Simulation summary

- CaHgO2 (R-3m, rhombohedral): r2SCAN theoretical density 6.56 g/cm³, signed distance to the hull of all other phases (positive above) -110 meV per atom, cohesion energy 3.98 eV atom⁻¹
- Cs3(SeH)Se (P21/c): HSE06 theoretical band gap 2.75 eV
- AgCd2InS4 (Cm), (010) surface: r2SCAN+rVV10 (remark: about 0.8 eV less on a face of like energy) semilocal electron affinity χ = E_vac − EC 4.97 eV, IE (semilocal DFT) 5.61 eV
- Mo2RhB2 (210) (Pnnm, orthorhombic): r2SCAN work function 4.27 eV
- nickel(II) selenate (NiSeO4) (Cmcm, orthorhombic): r2SCAN+U theoretical density 4.77 g/cm³, signed distance to the hull of all other phases (positive above) -79 meV per atom [experiment: density 4.808 g/cm³ (NiSO4 type, 298 K, X-ray density, X-ray powder diffraction)]
- ZrTiB4 (P6/mmm, hexagonal): r2SCAN+rVV10 formation energy from the elements -1.09 eV atom⁻¹
- SrRuGe (P4/nmm, tetragonal): r2SCAN+rVV10 theoretical density 6.36 g/cm³, signed distance to the hull of all other phases (positive above) 2 meV per atom, cohesion energy 4.75 eV atom⁻¹, density of states at the Fermi energy 0.24 per eV per atom
- LiLaN (P4/nmm, tetragonal): r2SCAN net spin moment 0.00 μ_B/atom
- Zn2WO4 (C2/c, monoclinic): r2SCAN+U theoretical band gap 1.48 eV
- LaNi2SbAs (112) (P4/nmm, tetragonal), no spin: r2SCAN work function 4.01 eV
- Sr9Ca17CdO27 (02-21) (R3m, rhombohedral): r2SCAN (remark: may be polar) E_surf 1.60 J m-2
- cubic perovskite KPaO3 (100): r2SCAN E_surf 0.91 J m-2
- SrGa4 (112) (I4/mmm, tetragonal): r2SCAN r2SCAN energy change on adsorption of NH3 without dissociation -0.75 eV
- lutetium stannate (Lu2Sn2O7) (Fd-3m, cubic), (110) surface: r2SCAN E_surf 1.41 J m-2
- Cu2HgSnS4 (I-42m): r2SCAN+rVV10 theoretical band gap 0.00 eV [experiment: optical gap 0.9 eV (at an unstated temperature)]
- Zr3Tc2In (P4/mmm): r2SCAN+rVV10 K0 145 GPa
- SnGeTe2 (Pm, monoclinic), C interstitial defect (C_i): a hydrogen-like model (on r2SCAN+rVV10's band mass) (remark: a hydrogen-like estimate) energy of the defect's acceptor level (E_VBM = 0) 0.00 eV, depth of the defect's deepest level from the nearer band edge 0.00 eV
- GaAlN2 (P3m1, trigonal): AFQMC on the volume (with the RPA's size correction) V0 (AFQMC) 10.99 Å3/atom, relative AFQMC correction to the equilibrium volume 0.8 %, B0 (AFQMC) 199 GPa
- Mg7NiO8 (Fm-3m, cubic): r2SCAN largest atomic magnetic moment 1.64 μ_B, volume magnetization μ0M 0.00 T, energetic preference for ferromagnetism over the lowest-lying alternative ordering -6 meV per magnetic atom
- Mg7FeVMo15O56 (P1, triclinic): r2SCAN+U atomic volume 15.0 Å3/atom
- Hf4ZrC4 (I4/m): r2SCAN theoretical density 11.21 g/cm³, signed distance to the hull of all other phases (positive above) 28 meV per atom, cohesion energy 7.87 eV atom⁻¹, density of states at the Fermi energy 0.21 per eV per atom
- Fe3Ge (Pm-3m, cubic): r2SCAN elongation of the crystal's equilibrium form 1, flatness of the equilibrium crystal habit 1, area fraction of the dominant facet family in the Wulff shape 44 %, weighted surface energy of the Wulff shape 1.91 J m-2, ΔEf (5 nm particle) 0.109 eV atom⁻¹, sphericity of the equilibrium crystal shape 0.95
- CaLaNi2Ge2 (P-3m1): r2SCAN formation energy from the elements -0.62 eV atom⁻¹
- chalcopyrite BeSnAs2 (I-42d): r2SCAN r2SCAN high-frequency relative permittivity 11.46
- La4Bi3Te (01-15) (R-3m, rhombohedral): r2SCAN+rVV10 work function 3.38 eV
- Ga2Si2O7 (C2/m, monoclinic): r2SCAN hole self-trapping energy 1.322 eV, hole polaron level above the VBM 3.18 eV
- Ti6Ga2P (P-62m, hexagonal): r2SCAN K0 139 GPa
- GdCuGe (P6_3/mmc, hexagonal): r2SCAN atomic volume 19.6 Å3/atom
- EuZn2Sb2 (P-3m1, trigonal): r2SCAN+rVV10 atomic volume 25.9 Å3/atom
- BaW2O6 (Cmcm, orthorhombic): HSE06 theoretical band gap 0.00 eV
- Ti3Ni7 (C2/m, monoclinic), F interstitial defect (F_i): r2SCAN F–host binding energy for a single guest atom 0.95 eV, relaxation volume of one F interstitial 11.3 Å³, change in total magnetization of the cell upon insertion of one F atom 0.00 μ_B
- MgB12C2 (Imma, orthorhombic): r2SCAN+rVV10 K0 236 GPa